First-principles data

formula, symmetry, case, functional, result, expt.
CuNiFeCr, "P4mm, #99", -, PW91, density of states within about 0.2 eV of the Fermi energy 1.091 states/eV per atom; Fermi velocity averaged over the Fermi surface 2.302 10⁵ m/s; spin polarization near the Fermi level -16.85 %; max. atomic spin moment ms 2.671 μ_B, -
CaCu5-type Co5La, "P6/mmm, #191", pressurized to 3 GPa, DFT-PBEsol, density of states within about 0.2 eV of the Fermi energy 1.557 states/eV per atom; spin polarization near the Fermi level -78.32 %; max. atomic spin moment ms 1.423 μ_B, "Co5La (P6/mmm) at ambient pressure: ordered moment 1.76 μB (for Co, 293 K, time-of-flight neutron powder diffraction)"
YTiO3, "P3m1, #156", -, AM05, density of states within about 0.2 eV of the Fermi energy 0.468 states/eV per atom; spin polarization near the Fermi level 77.67 %; max. atomic spin moment ms 0.658 μ_B, "YTiO3 (Pnma): ordered moment 0.77 μB (powder, for Ti, low temperature, neutron diffraction)"
Fe3Mn, "P-6m2, #187", -, DFT-PBE, density of states within about 0.2 eV of the Fermi energy 1.270 states/eV per atom; Fermi velocity averaged over the Fermi surface 3.072 10⁵ m/s; E − E(P2/m) -6.55 meV per atom, -